When Rh2Co5RuNi4 [Cm, monoclinic] is calculated with HSE (remark: doubtful: it includes the strain energy of another functional's geometry), the ΔHf is -0.08 eV atom⁻¹.
We ran r2SCAN+rVV10 on WOI3 [P42/mnm, tetragonal] and found that its cell parameter a is 12.52 angstrom and its unit cell dimension c is 3.782 angstrom.
We ran PET-MAD-S 1.6 (machine-learned potential) on the (110) YScAuAg surface [F-43m, cubic] (film thickness 9.8 Å) and found that its surface energy per unit area is 1.09 J/m².
We ran GGA-PBEsol on Sr2Pt2InSn3 [Cm, monoclinic] and found that its computed Eg is 0.00 eV.
In experiments on GdBi2O4Cl (P4/mmm), a = 3.876, c = 8.922 Å (diffraction). We ran GGA-PBEsol on GdBi2O4Cl [P4/mmm, tetragonal] and found that its cell parameter a is 3.868 angstrom and its unit cell dimension c is 8.867 angstrom.
We ran vdW-DF-cx on a Te substitutional on S (site 1 of 6) in BiAs3S6 [P21/m, monoclinic] (site fraction 1/24) (remark: doubtful: it includes the strain energy of another functional's geometry) and found that its substitution energy E_sub is 0.53 eV.
When the (11-20) ZnIn4P4S surface [R3m, rhombohedral] (film thickness 4.1 Å) is calculated with GGA-PBEsol, the surface energy per unit area is 0.52 J/m².
We ran r²SCAN on neutral antisite Al on the Ta sublattice in TaCu2Al [P4mm, tetragonal] (32 atoms per supercell) and found that its density of electronic states g(E) within roughly 0.4 eV on either side of the Fermi level is 0.381 states/eV per atom.
We ran TASK on the (010) PbSnSTe surface [P21/m, monoclinic] (film thickness 8.6 Å) and found that its VBM depth below vacuum is 4.60 eV.
We ran MACE-MPA-0 (machine-learned potential) on the (0001) MnPt3Sb8 surface [R-3, rhombohedral] (film thickness 11.1 Å) (remark: not the ground state) and found that its surface energy per unit area is 0.78 J/m².
We ran LDA on a neutral F vacancy defect (4-fold site) in orthorhombic calcium difluoride (in the calcium-rich limit, using a cell of 24 atoms) (remark: doubtful: it includes the strain energy of another functional's geometry) and found that its ΔEf is 0.95 eV.
We ran GGA-PBEsol on GeSi7 [C2/m, monoclinic] and found that its average volume per atom is 21.7 Å3/atom.
When Cu2GeTe3 [Cm] is calculated with HSE12s, the density of electronic states g(E) within roughly 0.4 eV on either side of the Fermi level is 0.097 states/eV per atom.
When neutral antisite Fe on the Cr sublattice in V4CrFe3 [P4/mmm, tetragonal] (32 atoms per supercell) is calculated with GGA-PBEsol, the density of electronic states g(E) within roughly 0.4 eV on either side of the Fermi level is 1.164 states/eV per atom, the spin polarization ratio near the Fermi energy is 35.37 %, the total spin moment per cell is 7.311 μ_B and the maximum site-projected spin moment is 0.974 μ_B.
We ran GGA-PBEsol on neutral antisite Ir on the Ga sublattice in MnRuIrGa [R3m, rhombohedral] (32 atoms per supercell) and found that its average outward movement of the atoms coordinating the defect site is 0.047 angstrom and its largest displacement of a host atom is 0.258 angstrom.
We ran r²SCAN on In5PAsSb3 [Imm2, orthorhombic] and found that its ΔHf is -0.26 eV atom⁻¹.
We ran MACE-MPA-0 (machine-learned potential) on the (10-10) Ti3Ir2NiGa3 surface [P-62m, hexagonal] (film thickness 6.1 Å) and found that its surface energy per unit area is 2.20 J/m².
We ran r²SCAN on an O substitutional on C in Y3SnC [R-3m, rhombohedral] (site fraction 1/7) and found that its density of electronic states g(E) within roughly 0.4 eV on either side of the Fermi level is 0.475 states/eV per atom.
When Sr3Zn6Ga3PbGe2 [Fmm2, orthorhombic] is calculated with GGA-PBEsol, the density of electronic states g(E) within roughly 0.4 eV on either side of the Fermi level is 0.262 states/eV per atom and the ΔE_mix vs. I4mm SrZn2GaGe and I4mm SrZn2GaPb is 2.621 meV atom⁻¹.
When an In substitutional on Ag in SrScAg2 [P4/mmm, tetragonal] (site fraction 1/16) is calculated with MACE-MPA-0 (machine-learned potential), the substitution energy E_sub is -0.33 eV.
We ran HSE on a Ta substitutional on Sc (site 1 of 2) in bixbyite scandium sesquioxide (site fraction 1/16) (remark: doubtful) and found that its total spin moment per cell is 2 μ_B.
When the neutral Cu interstitial in K3InCl6 [R-3, rhombohedral] (30 atoms per supercell) is calculated with r²SCAN, the largest displacement of a host atom is 1.274 angstrom.
When a (100) slab of CuNb2O6 (copper(II) niobate) [P-1, triclinic] (film thickness 7.3 Å) is calculated with r2SCAN+D3(BJ) (remark: not the ground state; doubtful: it includes the strain energy of another functional's geometry), the surface energy per unit area is 0.92 J/m².
When Rb2CuAuCl6 [I4/mmm] is calculated with LDA (remark: doubtful: it includes the strain energy of another functional's geometry), the ΔHf is -1.27 eV atom⁻¹.
When the (11-20) HfZrTi2N4 surface [R-3m, rhombohedral] (film thickness 7.8 Å) is calculated with PBEsol+DMFT, the largest local d moment surviving at long times in the paramagnet is 0.132 μ_B, the largest instantaneous d-shell moment m_inst is 1.462 μ_B and the QP mass enhancement is 1.102.
We ran PET-OMat-S (machine-learned potential) on Nb4Cr4Sn [Imm2] and found that its bulk modulus B is 173 GPa.
We ran HSE on Zr6N6TeS2 [P-31m, trigonal] and found that its average volume per atom is 15.2 Å3/atom.
We ran r²SCAN on Cr substituting for V in VP2O7 [P21] (1 in 4) and found that its total spin moment per cell is 5 μ_B and its maximum site-projected spin moment is 2.470 μ_B.
When Na substituting for Cr in TaCr2 [Fd-3m] (1 in 16) is calculated with HSE (remark: doubtful: it includes the strain energy of another functional's geometry), the substitution energy E_sub is 4.10 eV.
We ran r2SCAN+D3(BJ)-ATM on the (010) VAlO3 surface [P21/m, monoclinic] (film thickness 12.2 Å) (remark: not the ground state) and found that its VBM depth below vacuum is 4.18 eV.
We ran GGA-PBEsol on FeRhPdZn [F-43m, cubic] and found that its density of electronic states g(E) within roughly 0.2 eV on either side of the Fermi level is 0.790 states/eV per atom, its ⟨vF⟩ is 2.509 10⁵ m/s, its spin polarization ratio near the Fermi energy is -78.75 %, its Voigt–Reuss–Hill shear modulus is 35.27 GPa, its modulus of elasticity (Hill average) is 99.87 GPa and its elastic constant C11 is 200.1 GPa.
When the (10-10) surface of Na3Ba3As2Bi [P-62m] (21.2 Å film) is calculated with optPBE-vdW (remark: doubtful: it includes the strain energy of another functional's geometry), the surface energy per unit area is 0.60 J/m².